Mn₆FeCo (P4/mmm) | r²SCAN | largest local moment: 3.58 μ_B | magnetisation μ0M: 1.01 T | spin polarization ratio at the Fermi energy (absolute value): 31 % | energy advantage of parallel spin alignment over the best alternative arrangement: -183 meV per magnetic atom
Mn3Pd5Sn2 (R-3m) | r²SCAN | largest local moment: 4.25 μ_B | magnetisation μ0M: 0.63 T | spin polarization ratio at the Fermi energy (absolute value): 7 % | energy advantage of parallel spin alignment over the best alternative arrangement: -13 meV per magnetic atom
GdCo4Sn6 (I-42m) | r²SCAN | largest local moment: 7.12 μ_B | magnetisation μ0M: 0.50 T | spin polarization ratio at the Fermi energy (absolute value): 5 % | energy advantage of parallel spin alignment over the best alternative arrangement: 46 meV per magnetic atom
La₂Mn₂O₃Se₂ (I4/mmm) | r²SCAN | largest local moment: 3.92 μ_B | magnetisation μ0M: 0.00 T | energy advantage of parallel spin alignment over the best alternative arrangement: -172 meV per magnetic atom [measured: ordered moment = 4.223 μB (for Mn, 12 K, time-of-flight neutron powder diffraction)]
HfMn₂ (P6₃/mmc) | r²SCAN | largest local moment: 3.19 μ_B | magnetisation μ0M: 0.00 T | spin polarization ratio at the Fermi energy (absolute value): 0.00 % | energy advantage of parallel spin alignment over the best alternative arrangement: -199 meV per magnetic atom
PrUN₂ (R3̄m) | r²SCAN (remark: 4f moments left out) | largest local moment: 1.27 μ_B | magnetisation μ0M: 0.00 T | spin polarization ratio at the Fermi energy (absolute value): 0.00 % | energy advantage of parallel spin alignment over the best alternative arrangement: -17 meV per magnetic atom
ZrCoGe (Pnma) | r2SCAN+rVV10 | largest local moment: 1.17 μ_B | magnetisation μ0M: 0.00 T | spin polarization ratio at the Fermi energy (absolute value): 0.00 % | energy advantage of parallel spin alignment over the best alternative arrangement: -10 meV per magnetic atom
CrF₃ (Imma) | r2SCAN+U | largest local moment: 2.39 μ_B | magnetisation μ0M: 0.00 T | energy advantage of parallel spin alignment over the best alternative arrangement: -22 meV per magnetic atom [measured: CrF3 (rhombohedral VF3 type, R-3c): ordered moment = 3 μB (for Cr, neutron diffraction)]
Ti2O3 (C2/c) | r2SCAN+U (remark: the magnetic order is undecided) | largest local moment: 0.64 μ_B | magnetisation μ0M: 0.00 T
La₁₂Co₆Ge (Im3̄) | r²SCAN (remark: the magnetic order is undecided) | largest local moment: 0.94 μ_B | magnetisation μ0M: 0.01 T | spin polarization ratio at the Fermi energy (absolute value): 3 % | energy advantage of parallel spin alignment over the best alternative arrangement: -15.2 meV per magnetic atom
CoHf₂N₂ (I4/mmm) | r²SCAN | largest local moment: 1.03 μ_B | magnetisation μ0M: 0.157 T | spin polarization ratio at the Fermi energy (absolute value): 80 % | energy advantage of parallel spin alignment over the best alternative arrangement: 18 meV per magnetic atom
CuHfF₆ (C2/m) | r2SCAN+U | largest local moment: 0.85 μ_B | magnetisation μ0M: 0.00 T | energy advantage of parallel spin alignment over the best alternative arrangement: -1 meV per magnetic atom
VCo₂Pd (R3̄m) | r²SCAN | largest local moment: 1.68 μ_B | magnetisation μ0M: 0.26 T | spin polarization ratio at the Fermi energy (absolute value): 57 %
PrFe₄As₁₂ (Im3̄) | r²SCAN (remark: 4f moments left out; the magnetic order is undecided) | largest local moment: 0.38 μ_B | magnetisation μ0M: 0.039 T | spin polarization ratio at the Fermi energy (absolute value): 96 % | energy advantage of parallel spin alignment over the best alternative arrangement: 5 meV per magnetic atom [measured: ordered moment = 1.59 μB (filled skutterudite, for Pr, 2 K, in 0.5 T along [001]), saturation moment per atom = 0.1176 μB (filled skutterudite, LaFe4P12 type, single crystal, 0 K, magnetisation)]
MgMnTe2 (P-4m2) | r²SCAN | largest local moment: 4.38 μ_B | magnetisation μ0M: 0.00 T | energy advantage of parallel spin alignment over the best alternative arrangement: -54 meV per magnetic atom
ζ-Mn₂N | r²SCAN | largest local moment: 3.20 μ_B | magnetisation μ0M: 0.00 T | spin polarization ratio at the Fermi energy (absolute value): 0.00 % | energy advantage of parallel spin alignment over the best alternative arrangement: -184 meV per magnetic atom [measured: ordered moment = 1.4 μB (ξ-Fe2N type, for Mn, 230 K, neutron diffraction)]
CoTiO₃ (R3c) | r2SCAN+U | largest local moment: 2.57 μ_B | magnetisation μ0M: 0.00 T | energy advantage of parallel spin alignment over the best alternative arrangement: -10 meV per magnetic atom [measured: CoTiO3 (R-3): ordered moment = 3.08 μB (for Co, at 1.5 K, by neutron diffraction, on a powder)]
MnNbOF₅·4H₂O (P2₁) | r2SCAN+rVV10 | largest local moment: 4.16 μ_B | magnetisation μ0M: 0.00 T | energy advantage of parallel spin alignment over the best alternative arrangement: -2 meV per magnetic atom
Mg₂V₄O₉ (C2/c) | r2SCAN+U | largest local moment: 1.45 μ_B | magnetisation μ0M: 0.00 T | energy advantage of parallel spin alignment over the best alternative arrangement: -2.2 meV per magnetic atom
Fe₄Co₈GaSi₃ (Pm3̄m) | r²SCAN | largest local moment: 3.07 μ_B | magnetisation μ0M: 1.51 T | spin polarization ratio at the Fermi energy (absolute value): 100 % | energy advantage of parallel spin alignment over the best alternative arrangement: 187 meV per magnetic atom
Fe₉Ga₇O₂₄ (P1) | r²SCAN | largest local moment: 3.82 μ_B | magnetisation μ0M: 0.00 T | energy advantage of parallel spin alignment over the best alternative arrangement: -215 meV per magnetic atom
Y₃GaO (Cmcm) | r²SCAN | largest local moment: 0.11 μ_B | magnetisation μ0M: 0.00 T | spin polarization ratio at the Fermi energy (absolute value): 0.00 %
GaRuO₄ (P2/c) | r²SCAN | largest local moment: 1.41 μ_B | magnetisation μ0M: 0.00 T | energy advantage of parallel spin alignment over the best alternative arrangement: -58 meV per magnetic atom
Sr₂DyRuO₆ (P2₁/c) | r2SCAN+rVV10 (remark: 4f moments left out) | largest local moment: 1.60 μ_B | magnetisation μ0M: 0.00 T | energy advantage of parallel spin alignment over the best alternative arrangement: -38 meV per magnetic atom [measured: ordered moment = 4.92 μB (monoclinic B-site ordered double perovskite, for Dy, 3.5 K, neutron powder diffraction)]
CoPd7 (I4/mmm) | r²SCAN | largest local moment: 2.36 μ_B | magnetisation μ0M: 0.44 T | spin polarization ratio at the Fermi energy (absolute value): 51 % | energy advantage of parallel spin alignment over the best alternative arrangement: 47 meV per magnetic atom
cementite-type Co₃C | r²SCAN | largest local moment: 1.38 μ_B | magnetisation μ0M: 1.27 T | spin polarization ratio at the Fermi energy (absolute value): 60 % | energy advantage of parallel spin alignment over the best alternative arrangement: 43 meV per magnetic atom
GdY₃V₄O₁₆ (C222) | r2SCAN+U (remark: the magnetic order is undecided) | largest local moment: 6.88 μ_B | magnetisation μ0M: 0.25 T | energy advantage of parallel spin alignment over the best alternative arrangement: 0.0 meV per magnetic atom
Al₄V₂O₉ (P3̄c1) | HSE06 | largest local moment: 1.53 μ_B | magnetisation μ0M: 0.00 T | energy advantage of parallel spin alignment over the best alternative arrangement: -2 meV per magnetic atom
La₂Co₁₇ (R3̄m) | r²SCAN | largest local moment: 1.97 μ_B | magnetisation μ0M: 1.33 T | spin polarization ratio at the Fermi energy (absolute value): 69 % | energy advantage of parallel spin alignment over the best alternative arrangement: 92 meV per magnetic atom
Mn6CoRu (C2/m) | r²SCAN (remark: the magnetic order is undecided) | largest local moment: 3.54 μ_B | magnetisation μ0M: 0.00 T | spin polarization ratio at the Fermi energy (absolute value): 0.00 % | energy advantage of parallel spin alignment over the best alternative arrangement: -262 meV per magnetic atom
SmMnSi (P4/nmm) | r²SCAN (remark: 4f moments left out) | largest local moment: 3.69 μ_B | magnetisation μ0M: 0.00 T | spin polarization ratio at the Fermi energy (absolute value): 0.00 % | energy advantage of parallel spin alignment over the best alternative arrangement: -180 meV per magnetic atom
KV₃Se₃ (P2₁/m) | r²SCAN (remark: the magnetic order is undecided) | largest local moment: 1.69 μ_B | magnetisation μ0M: 0.17 T | spin polarization ratio at the Fermi energy (absolute value): 18 % | energy advantage of parallel spin alignment over the best alternative arrangement: -221 meV per magnetic atom